How well do first-principles methods describe 2H-BaNiO3 (P63/mmc)?

Lattice constant c. In the lab it is 4.832 Å (hexagonal BaNiO3 type, hexagonal indexing of powder pattern uncertain). Calculations give 4.779 Å with r²SCAN, 4.778 Å with PBEsol and 4.775 Å with HSE06.

Volume. In the lab it is 13.20 Å³/atom (diffraction). Calculations give 12.59 Å³/atom with PBEsol+U, 13.18 Å³/atom with HSE06, 12.91 Å³/atom with PBEsol, 13.67 Å³/atom with MACE-MPA-0 (machine-learned potential), 13 Å³/atom with r²SCAN+U+rVV10, 12.46 Å³/atom with LDA, 13.21 Å³/atom with the RPA on the volume (on r²SCAN's orbitals), 13.11 Å³/atom with optB86b-vdW, 13.62 Å³/atom with PBE+U, 13.61 Å³/atom with PBE, 13.31 Å³/atom with TPSS, 13.23 Å³/atom with vdW-DF3-opt2, 13.21 Å³/atom with r²SCAN and 13.64 Å³/atom with SevenNet-0 (machine-learned potential).

Lattice constant a. Experiment gives 5.629 Å (2H-BaNiO3 type). Calculations give 5.645 Å with HSE06, 5.585 Å with PBEsol and 5.649 Å with r²SCAN.